Computed values

Calculations on Co<sub>3</sub>Ni<sub>2</sub>Si<sub>10</sub> in Immm (-2% biaxial strain in the (100) plane) with SevenNet-l3i5 (machine-learned potential) yield an elastic strain energy of 6.823 meV per atom and a direction-averaged in-plane stress σ<sub>ip</sub> (positive for tension) of -4.423 GPa.
With PBE, we obtain for YLuO<sub>3</sub> in P3m1 (+1.2% biaxial strain in the (0001) plane) a relative change in the (0001) interplanar spacing of -1.269 %.
Calculations on ordered Ga<sub>0.75</sub>Al<sub>0.25</sub>P in P3m1 (-1% uniaxial strain along [0001]) with WC yield a computed VBM–CBM gap of 1.41 eV.
Calculations on dyscrasite (Ag<sub>3</sub>Sb) in Pmm2 with PBEsol yield a near-Fermi-level density of states (DOS, window half-width ≈ 0.2 eV) of 0.275 states/eV per atom and a mean Fermi velocity ⟨v<sub>F</sub>⟩ of 9.295 10⁵ m/s.
With rev-vdW-DF2, we obtain for h-boron nitride in P6<sub>3</sub>/mmc (-3% uniaxial strain along [11-20]) (remark: doubtful) a directionally averaged hole effective mass (harmonic mean) of 0.953 m_e.
Calculations on In5P2Sb3 in R3m with PET-OMat-S (machine-learned potential) yield an average volume per atom of 32.4 Å3/atom.
Calculations on Zr<sub>2</sub>FePt<sub>3</sub> in R-3m (+5.4% shear strain between [0001] and [1-100]) with PBEsol (remark: doubtful) yield a near-Fermi-level density of states (DOS, window half-width ≈ 0.2 eV) of 0.990 states/eV per atom, a maximum spin magnetic moment on a single atom of 2.311 Bohr magnetons and an elastic strain energy of 10.96 meV per atom.
In the lab, Mn3AlC (Pm-3m) shows a saturation moment per atom of 0.75 μB (cubic perovskite). Calculations on Mn<sub>3</sub>AlC in Pm-3m with PBEsol yield a magnetization M of 0.75 Bohr magnetons per atom.
Experimentally, MgTe (β, wurtzite, P63mc) at ambient pressure has a band gap of 3.49 eV (direct). With PBE+SOC, we obtain for wurtzite magnesium telluride (at 6 GPa) a computed minimum direct band gap of 2.720 eV.
With PBEsol, we obtain for Sn<sub>3</sub>S<sub>2</sub>Se in P-3m1 (-0.5% uniaxial strain along [11-20]) an average volume per atom of 24.5 Å3/atom.
Calculations on CdSnO2 in P21/m with PBE+D3(BJ) yield a formation energy of -1.14 eV atom⁻¹.
As measured, unstrained SiC (R3m) has a volume of 10.35 Å³/atom (diffraction). Calculations on 4H-carborundum in P6<sub>3</sub>mc (+1.6% uniaxial strain along [1-100]) with PBEsol yield an average volume per atom of 10.5 Å3/atom.
Calculations on Sn3S4Se2 in P3m1 (+1.2% biaxial strain in the (0001) plane) with HSE06@PBE yield a computed VBM–CBM gap of 1.51 eV.
Calculations on AlGaMgO4 in R3m (at 9 GPa) with PBEsol yield an effective mass of electrons of 0.32 m_e.
Calculations on ordered WS<sub>1.5</sub>Te<sub>0.5</sub> in Imm2 with PBE+D3(BJ) yield a computed VBM–CBM gap of 0.41 eV.
Calculations on BiYO<sub>2</sub>Te in I4mm with PBE+D3(BJ) (remark: without LO-TO splitting) yield a top zone-centre optical mode of 463 cm^-1.
With PBE, we obtain for Ca<sub>5</sub>Fe<sub>2</sub>Cd in I4/mcm a unit-cell parameter a of 7.832 Å and a lattice constant c of 15.25 Å.
Calculations on simple cubic elemental bismuth (started as P21/m) with SevenNet-l3i5 (machine-learned potential) yield a ΔE relative to Pm-3m of 0.00 meV per atom.
Calculations on In3AlGa2P6 in P31m (+1% biaxial strain in the (0001) plane) with PBE+D4 yield a directionally averaged hole effective mass (harmonic mean) of 0.234 m_e.
Calculations on MnI<sub>2</sub> (manganous iodide) in C2/m with rev-vdW-DF2 yield a ⟨d<sub>NN</sub>⟩ (I site, 3-fold coordination) of 2.883 Å.
With GFN1-xTB (tight binding), we obtain for GeSi7 in P-43m (-1.5% biaxial strain in the (001) plane) a frequency of the lowest Γ-point optical mode (negative values denote imaginary frequencies) of 95.12 cm^-1.
With LDA, we obtain for ordered HgS<sub>0.8</sub>Te<sub>0.2</sub> in I-4m2 (+3% biaxial strain in the (100) plane, other dimensions held) an elastic strain energy of 18.50 meV per atom and a direction-averaged in-plane stress σ<sub>ip</sub> (positive for tension) of 3.516 GPa.
With LDA, we obtain for CdPbSSe in Pmm2 (remark: without LO-TO splitting) a top zone-centre optical mode of 244 cm^-1.
With rev-vdW-DF2, we obtain for WSeTe in P-6m2 (+0.5% biaxial strain in the (0001) plane) an average volume per atom of 23.1 Å3/atom.
In experiments on CuI (F-43m), the highest zone-centre phonon is 133 cm⁻¹ (single crystal, 80 K, Raman). With PBE, we obtain for γ-copper monoiodide (remark: without LO-TO splitting) a top zone-centre optical mode of 127 cm^-1.
With PBE, we obtain for Ti<sub>2</sub>AgCu<sub>3</sub>Al<sub>2</sub> in Pm a unit-cell parameter a of 5.194 Å, a b of 4.245 Å, a lattice constant c of 5.500 Å, a density ρ of 6.258 g/cm³, a ⟨d<sub>NN</sub>⟩ of 2.555 Å and a β (conventional cell) of 101.3 °.
With PBE+D3(BJ), we obtain for LiO<sub>8</sub> in C2/m (+1% biaxial strain in the (001) plane) a unit-cell parameter a of 8.072 Å, a b of 6.042 Å, a lattice constant c of 4.213 Å, a density ρ of 2.352 g/cm³, a ⟨d<sub>NN</sub>⟩ of 1.346 Å and a shortest O nearest-neighbour distance of 1.244 Å.
With SevenNet-0 (machine-learned potential), we obtain for MnAuCoNi5 in Pmmm a VRH shear modulus G of 53.52 GPa, an E<sub>Hill</sub> of 146.4 GPa, a Poisson's ratio (Voigt–Reuss–Hill average) of 0.368, a longitudinal sound velocity v<sub>l</sub> (polycrystalline) of 4.910 km s⁻¹, an isotropic aggregate V<sub>S</sub> of 2.247 km s⁻¹ and a Debye temperature derived from elastic moduli of 330.8 K.
Calculations on cubic spinel cadmium indium oxide (+2.4% biaxial strain in the (001) plane, other dimensions held) with AM05 yield an effective mass of electrons of 0.12 m_e.
Calculations on LiBiTi<sub>2</sub>O<sub>6</sub> in R3 (-1% biaxial strain in the (0001) plane) with r2SCAN yield a relative change in the (0001) interplanar spacing of 0.519 %.
With LDA, we obtain for Al<sub>4</sub>P<sub>3</sub>N in P-43m (remark: without LO-TO splitting) a top zone-centre optical mode of 531 cm^-1.
With PET-MAD-S 1.6 (machine-learned potential), we obtain for SrMg<sub>2</sub>N<sub>2</sub> in P-3m1 an average volume per atom of 14.4 Å3/atom.